Lattice constant a: calculated and measured

LiBaBi (P63/mmc): calculated: hybrid DFT (HSE06) 4.993 Å; DFT (r2SCAN) 5.007 Å; DFT-PBEsol 4.972 Å | measured: 4.992 Å (single crystal, 200 K, single-crystal X-ray diffraction)
PrRuSi (P4/nmm): calculated: DFT-PBEsol 4.164 Å | measured: 4.192 Å (diffraction)
CsGeI3 (R3m): calculated: DFT (r2SCAN) 8.444 Å; hybrid DFT (HSE06) 8.464 Å; DFT-PBE 8.513 Å | measured: 8.358 Å (293 K, diffraction)
EuPdGe3 (I4mm): calculated: DFT-PBEsol 4.428 Å | measured: 4.446 Å (BaNiSi3 type)
B2 TiCo (Pm-3m): calculated: hybrid DFT (HSE06) 3.019 Å; DFT (LDA) 2.901 Å; DFT-PBEsol 2.94 Å | measured: 2.986 Å (powder, X-ray diffraction); 2.994 Å (bcc, 298 K); 2.991 Å (bcc, X-ray diffraction); 2.988 Å (cubic)
Ca6MnN5 (P63/mcm): calculated: DFT-PBEsol 6.155 Å | measured: 6.227 Å (powder X-ray diffraction)
Cs2NaTlF6 (Fm-3m): calculated: DFT (r2SCAN) 8.992 Å | measured: 8.995 Å (quoted from Schneider and Hoppe's 1970 synthesis paper)
Lu3Co11B4 (P6/mmm): calculated: DFT-PBE 4.968 Å | measured: 4.982 Å (Ce3Co11B4 type, 298 K)
Cr2N (P-31m): calculated: hybrid DFT (HSE06) 4.988 Å; DFT-PBE 4.774 Å; DFT (r2SCAN) 4.856 Å | measured: 4.806 Å (ε-Cr2N, hcp Cr with ordered N, N-rich phase boundary, superstructure cell)
Sr2InTaO6 (I4/m): calculated: DFT (r2SCAN) 5.716 Å; DFT-PBEsol 5.681 Å | measured: 5.778 Å (diffraction)
MgTm (Pm-3m): calculated: DFT-PBE 3.864 Å; DFT-PBEsol 3.806 Å | measured: 3.749 Å (CsCl type); 3.744 Å (diffraction)
LiCa3OsO6 (R-3c): calculated: PBE0 9.263 Å; DFT (LDA) 9.066 Å; hybrid DFT (HSE06) 9.264 Å | measured: 9.274 Å (290 K, diffraction)
cubic K2SnCl6: calculated: DFT-PBE 10.21 Å; DFT (r2SCAN) 9.998 Å; DFT-PBEsol 9.92 Å | measured: 9.98 Å (K2PtCl6 type); 9.988 Å; 9.99 Å (K2PtCl6 type (J1_1))
cubic perovskite BaNbO3: calculated: DFT (r2SCAN) 4.099 Å; DFT-PBEsol 4.074 Å; DFT-PBE 4.121 Å | measured: 4.039 Å (diffraction); 4.085 Å (perovskite, first of two samples, powder diffraction); 4.093 Å (perovskite, second of two samples, powder diffraction)
LiMg2Ga (Fm-3m): calculated: DFT (LDA) 6.528 Å; DFT-PBE 6.665 Å | measured: 6.569 Å (diffraction)
SmFeSi (P4/nmm): calculated: DFT-PBEsol 4.014 Å | measured: 4.031 Å (PbFCl type)